DFT results

| Formula | Symmetry | System | Theory | Remark | Result | measured |
|---|---|---|---|---|---|---|
| Pd₂AgSn₄(101̄1) surface | R3̄m | 11.2 Å thick | HISS | - | work function 4.46 eV | - |
| SrMg₄AgZn₂ | R3̄m | gold substituting for silver, 1 out of 4 | DFT-HSE06 | - | density of states within about 0.4 eV of the Fermi level 0.363 states/eV per atom | - |
| MnFe₈Pt₃ | Cmmm | - | DFT-HSE06 | not the ground state | density of states within about 0.4 eV of the Fermi level 0.369 states/eV per atom; spin polarisation near the Fermi level -58.49 %; largest spin moment on one atom 3.966 μB | - |
| orthorhombic AgAlO₂ | - | cobalt substituting for aluminum, 1 out of 8 | DFT-HSE06 | - | substitution energy 4.94 eV | - |
| MgCd₄Se₅ | Cm | - | DFT-r2SCAN | - | volume 28.3 Å³/atom | - |
| HgSn₃SbAs(1 0 0) surface | P2₁/m | 8.7 Å thick | DFT-HSE06 | - | work function 4.14 eV | - |
| Pd₅HgSe | P4/mmm | iodine substituting for selenium, 1 out of 4 | HSEsol | - | density of states within about 0.4 eV of the Fermi level 0.250 states/eV per atom | - |
| CdZn₂STe₂(112̄0) surface | P3m1 | 6.4 Å thick | DFT-HSE06 | - | theoretical smallest direct gap 2.559 eV | - |
| cubic perovskite RbUO₃ | - | - | DFT-r2SCAN | - | largest spin moment on one atom 1.086 μB | ordered moment 0.2 μB (for U, roughly, at a low temperature, by neutron diffraction, on a powder) |
| thortveitite-type Sc2Ge2O7 | C2/m | Ag substituting for Ge, 1 in 6 | DFT-PBEsol | - | substitution energy 7.23 eV | - |
| Zr₁₂InAl₃ | P4/mmm | - | DFT-PBEsol | - | density of states within about 0.4 eV of the Fermi level 0.887 states/eV per atom | - |
| C49 HfGe₂ | - | - | r²SCAN+D3(BJ) | - | formation energy -0.52 eV/atom | - |
| Cd₅Zn₂S₇ | Cm | neutral cadmium vacancy (site 3 of 5), 28-atom supercell, referenced to the pure elements | PET-OMat-S+D3(BJ) (machine-learned potential) | - | formation energy 3.92 eV | - |
| In3GaTeSeS2 | Pm | - | AM05 | - | volume 26.0 Å³/atom | - |
| Sc2PdCuAl4 | Amm2 | Ti substituting for Sc (next to 10 Al and 3 Cu), 1 in 8 | DFT (LDA) | - | density of states within about 0.4 eV of the Fermi level 0.423 states/eV per atom | - |
| Mg₂ZrRh | F4̄3m | indium substituting for magnesium (next to 4 Mg and 4 Zr), 1 out of 16 | optB88-vdW | doubtful: it includes the strain energy of another functional's geometry | substitution energy -0.47 eV | - |
| Mg₃La₄Co₂(1 1 0) surface | P2/m | 13.2 Å thick | DFT-r2SCAN | - | mean distance to the nearest neighbour 2.607 Å; distance between the film's outermost nuclei 12.76 Å; shortest distance between two atoms 2.131 Å | - |
| HfZr₂TiSi₈ | Amm2 | neutral zirconium vacancy, 36-atom host supercell | r²SCAN+SOC | - | density of states within about 0.4 eV of the Fermi level 0.228 states/eV per atom | - |
| BaSrCoWO₆ | F4̄3m | - | DFT-PBEsol | not the ground state | density of states within about 0.4 eV of the Fermi level 0.336 states/eV per atom; spin polarisation near the Fermi level -87.92 %; largest spin moment on one atom 2.578 μB | - |
| Pd₉Sn₂Bi | P4/mmm | lead substituting for tin, 1 out of 4 | r²SCAN+SOC | - | density of states within about 0.4 eV of the Fermi level 0.342 states/eV per atom | - |
| In₃Te₄ | R3̄m | hafnium substituting for indium (site 2 of 2), 1 out of 12 | rVV10 | - | substitution energy -0.94 eV | - |
| HfTiNi2Si2 | Cm | - | DFT-HSE06 | - | volume 14.9 Å³/atom | - |
| YSc₂N₃(1 0 0) surface | P4/nmm | 9.8 Å thick | HLE16 | - | electron affinity 2.83 eV | - |
| InGa3Te3Se | P3m1 | Bi substituting for Se, 1 in 4 | DFT (LDA) | doubtful: it includes the strain energy of another functional's geometry | substitution energy 1.78 eV | - |